First-principles data

When trigonal BaMg2P2 [P-3m1] is calculated with revPBE, the calculated direct gap Eg,dir is 1.861 eV.

As measured, ZrSiO4 (I41/amd) has a volume of 10.99 Å³/atom (diffraction). When ZrSiO4 [F-43m] is calculated with rigid-ion Morse (force field), the volume per atom is 24.4 Å³/atom.

We ran LDA on monoclinic TaNbP2 [C2] ((010)-plane biaxial strain: +0.5%) and found that its volume per atom is 15.3 Å³/atom.

When a sheet of FeTe is calculated with LDA (remark: doubtful), the D(E) averaged from about 0.2 eV below to about 0.2 eV above EF is 0.778 states/eV per atom and the spin polarization near the Fermi level is -9.24 %.

We ran LAK on TaNbC2 [P-6] (on the lattice of TaNbN2) and found that its D(E) averaged from about 0.4 eV below to about 0.4 eV above EF is 0.435 states/eV per atom.

When tetragonal Ni2CuAl3 [P4mm] is calculated with PBE, the D(E) averaged from about 0.2 eV below to about 0.2 eV above EF is 0.355 states/eV per atom.

We ran PBE on tetragonal CaVS3 [P4mm] (in the ferromagnetic phase) and found that its volume per atom is 22.6 Å³/atom.

We ran PBEsol on monoclinic FeTi2Te3Se [Cm] and found that its magnetic moment is 0.26 μ_B/atom.

We ran r²SCAN on hexagonal Ti3AlC2 [P6_3/mmc] ((0001)-plane biaxial strain: -3%) (remark: doubtful: the average over energy may be far from the value at the Fermi level itself, and can even change the other way) and found that its D(E) averaged from about 0.4 eV below to about 0.4 eV above EF is 0.318 states/eV per atom.

When orthorhombic KScHf2O6 [Amm2] (15 GPa) is calculated with PBEsol, the hole effective mass mh* harmonically averaged over directions is 1.663 mₑ.

We ran PET-MAD-S 1.6 (machine-learned potential) on HfTiGeSi3 [C2] (-1.2% biaxial strain in the (001) plane) and found that its energy difference ΔE with respect to the unstrained lattice is 3.575 meV per atom and its average in-plane stress (σxx + σyy)/2 (tensile > 0) is -3.192 GPa.

When tetragonal V2ZrSi2 [I4/mmm] is calculated with PBEsol, the softest optical mode frequency at q = 0 (negative if unstable) is 172.8 cm-1.

In experiments on unstrained Mn2Sb (P4/nmm), the saturation moment per atom is 0.633 μB. We ran LDA on tetragonal Mn2Sb [P4/nmm] (+4.5% shear, axes [001] and [110]) (remark: not the ground state) and found that its magnetic moment is 1.55 μ_B/atom.

When orthorhombic PtSi is calculated with PBEsol, the longest Pt bond length in the first coordination shell is 2.899 angstrom.

When monoclinic SnGeS2 [Cm] is calculated with LDA (remark: doubtful), the softest optical mode frequency at q = 0 (negative if unstable) is 52.36 cm-1.

We ran rSCAN on orthorhombic Cd2SeTe [Amm2] and found that its calculated energy gap is 0.00 eV.